## ordered Mg0.5Zn0.5O (space group R3m, no. 160)
PBEsol results
modulus of rigidity (Hill average): 42.43 GPa
aggregate Young's modulus Y (VRH): 114.9 GPa
C11: 212.1 GPa
C12: 103.2 GPa
C13: 82.51 GPa

## 6H-zinc sulphide, P63mc (form 2) before relaxation
SevenNet-l3i5+D3(BJ) (machine-learned potential) results
modulus of rigidity (Hill average): 29.33 GPa
aggregate Young's modulus Y (VRH): 78.01 GPa
C11: 118.3 GPa
C12: 62.42 GPa
C13: 47.82 GPa
C33: 135.0 GPa
measured: ZnS (cubic, F-43m): shear modulus = 33 GPa (293 K, polycrystal average from single-crystal data); ZnS (phase not stated): Young's modulus = 74.5 GPa

## Co11Pd3 (space group P3m1)
MACE-MPA-0 (machine-learned potential) results
modulus of rigidity (Hill average): 88.44 GPa
aggregate Young's modulus Y (VRH): 230.0 GPa
C11: 326.6 GPa
C12: 148.6 GPa
C13: 104.1 GPa
C33: 358.7 GPa

## indium nitride (InN)
GFN1-xTB (tight binding) results
modulus of rigidity (Hill average): 28.56 GPa
aggregate Young's modulus Y (VRH): 76.22 GPa
C11: 118.8 GPa
C12: 56.95 GPa
C13: 52.31 GPa
C33: 130.8 GPa
measured: C12 = 104 GPa (wurtzite, 300 K); InN (P63mc): C11 = 225 GPa (film, grazing-incidence inelastic x-ray scattering), C13 = 108 GPa (film, grazing-incidence inelastic x-ray scattering), C33 = 265 GPa (film, grazing-incidence inelastic x-ray scattering)

## I2KTl (space group P4/mmm, no. 123)
MACE-MPA-0 (machine-learned potential) results
modulus of rigidity (Hill average): 6.60 GPa
aggregate Young's modulus Y (VRH): 17.11 GPa
C11: 30.12 GPa
C12: 6.14 GPa
C13: 6.26 GPa
C33: 28.85 GPa

## Cs2PtH6 (space group Fm-3m)
PBEsol results
modulus of rigidity (Hill average): 5.58 GPa
aggregate Young's modulus Y (VRH): 14.77 GPa
C11: 21.27 GPa
C12: 10.20 GPa
C44: 5.62 GPa

## aluminum antimonide (AlSb)
PBE results
modulus of rigidity (Hill average): 29.08 GPa
aggregate Young's modulus Y (VRH): 73.03 GPa
C11: 77.14 GPa
C12: 36.20 GPa
C44: 36.79 GPa
measured: shear modulus = 31.9 GPa, Young's modulus = 79.4 GPa (zincblende, isotropic polycrystal average), C11 = 89.39 GPa (sphalerite, 300 K, ultrasonic wave propagation), C12 = 44.27 GPa (single crystal, 300 K), C44 = 41.6 GPa (cubic ZnS structure)

## B2 cobalt aluminide
EAM (force field) results
modulus of rigidity (Hill average): 30.33 GPa
aggregate Young's modulus Y (VRH): 84.50 GPa
C11: 140.6 GPa
C12: 126.8 GPa
C44: 71.42 GPa
νH: 0.393
measured: Young's modulus = 294 GPa (B2)